First-principles data

palladium platinum silicide PdPt2Si4 (space group R-3m, No. 166), (0001)-plane biaxial strain: -0.8% / v2-sregTM / density of states within about 0.2 eV of the Fermi level: 0.332 states/eV per atom
Zr-Ag-Tl-Sn compound Zr2Ag2Tl3Sn (space group Fmmm, No. 69) / LDA / density of states within about 0.2 eV of the Fermi level: 0.433 states/eV per atom
Sr2CuPBi (space group P21/m) / optB86b-vdW / density of states within about 0.2 eV of the Fermi level: 0.618 states/eV per atom
Mg-Zr-Pd compound MgZrPd2 (space group P63/mmc, No. 194) / r²SCAN / density of states within about 0.2 eV of the Fermi level: 0.604 states/eV per atom / shear modulus (Hill average): 38.38 GPa / Young's modulus (Hill average): 104.7 GPa / elastic constant C11: 180.7 GPa / elastic constant C12: 96.79 GPa / elastic constant C13: 99.35 GPa
Hf2NbGe2 (space group P4/mbm) / r²SCAN / density of states within about 0.2 eV of the Fermi level: 0.411 states/eV per atom
CaO2 (space group Fm-3m) / LDA (remark: doubtful: a missing or small moment may come from starting with too little spin, or none) / density of states within about 0.2 eV of the Fermi level: 1.906 states/eV per atom / mean Fermi velocity: 2.200 10⁵ m/s / energy relative to the I4/mmm structure: 670.6 meV/atom
tungsten antimonide WSb2 (space group I4/mcm, No. 140) / SCAN / density of states within about 0.2 eV of the Fermi level: 0.638 states/eV per atom
B1 C2 Sc2 (space group I4/mmm, No. 139) / AM05 / density of states within about 0.2 eV of the Fermi level: 0.365 states/eV per atom
Ta-Hg compound TaHg3 (space group P-6m2, No. 187) / LDA / density of states within about 0.2 eV of the Fermi level: 0.553 states/eV per atom / mean Fermi velocity: 4.601 10⁵ m/s
rock salt YSb (space group Fm-3m, No. 225) / GGA-PBEsol / density of states within about 0.2 eV of the Fermi level: 0.148 states/eV per atom
titanium oxide Ti4O5 (space group I4/m, No. 87), ε_[001] = +3%, uniaxial / GGA-PBEsol / density of states within about 0.2 eV of the Fermi level: 0.396 states/eV per atom / energy relative to the unstrained cell: 11.87 meV/atom / uniaxial stress, positive in tension: 12.45 GPa
Ca-Au-Ag-Tl compound Ca3Au2AgTl3 (space group P-62m, No. 189), (0001)-plane biaxial strain: +1.5% / TM (remark: doubtful) / density of states within about 0.2 eV of the Fermi level: 0.542 states/eV per atom
W2Ru5Cu (space group Amm2) / HSE06 / density of states within about 0.2 eV of the Fermi level: 0.524 states/eV per atom / shear modulus (Hill average): 157.9 GPa / Young's modulus (Hill average): 408.2 GPa / Poisson's ratio (Hill average): 0.292 / longitudinal speed of sound in a polycrystal: 6.142 km/s / transverse speed of sound in a polycrystal: 3.329 km/s
B2 Ca1 S6 Y1 (space group R-3, No. 148), under an applied pressure of 2 GPa / TM / density of states within about 0.2 eV of the Fermi level: 0.706 states/eV per atom
zirconium tungsten carbide ZrW2C2 (space group Immm, No. 71) / AM05 / density of states within about 0.2 eV of the Fermi level: 0.487 states/eV per atom
Fe2Pt2CuNi2 (space group C2/m) / r²SCAN / density of states within about 0.2 eV of the Fermi level: 0.741 states/eV per atom / spin polarisation near the Fermi level: -61.51 % / largest spin moment on one atom: 3.108 μB
vanadium carbide V2C (space group P-3m1, No. 164) / AM05 / density of states within about 0.2 eV of the Fermi level: 0.503 states/eV per atom
L21 NbCo2Al, -1.5% uniaxial deformation along [001], cell otherwise fixed / vdW-DF-cx / density of states within about 0.2 eV of the Fermi level: 0.435 states/eV per atom / mean Fermi velocity: 2.756 10⁵ m/s / spin polarisation near the Fermi level: 25.60 % / largest spin moment on one atom: 0.981 μB; vs expt.: unstrained NbCo2Al (Fm-3m): ordered moment = 0.67 μB (for Co)
aluminum bismuth selenide Al2Bi2Se5 (space group P-3m1, No. 164), constrained to the In2Bi2Se5 lattice / LDA / density of states within about 0.2 eV of the Fermi level: 0.299 states/eV per atom
C5 Si2 Ta1 Ti2 (space group P3m1, No. 156) / SOGGA11 / density of states within about 0.2 eV of the Fermi level: 0.377 states/eV per atom
zirconium titanium aluminum arsenide ZrTi5AlAs2 (space group Amm2, No. 38) / r²SCAN+SOC / density of states within about 0.2 eV of the Fermi level: 0.400 states/eV per atom
cubic Laves phase NbCr2, ε_[110] = +1%, uniaxial / r²SCAN / density of states within about 0.2 eV of the Fermi level: 1.014 states/eV per atom / energy relative to the unstrained cell: 0.654 meV/atom / uniaxial stress, positive in tension: 1.660 GPa
Ta2TiSi2C5 (space group P3m1), at 15 GPa / HSE06 / density of states within about 0.2 eV of the Fermi level: 0.218 states/eV per atom
Cr-Pd compound Cr3Pd (space group Pm-3n, No. 223) / LDA (remark: doubtful) / density of states within about 0.2 eV of the Fermi level: 1.400 states/eV per atom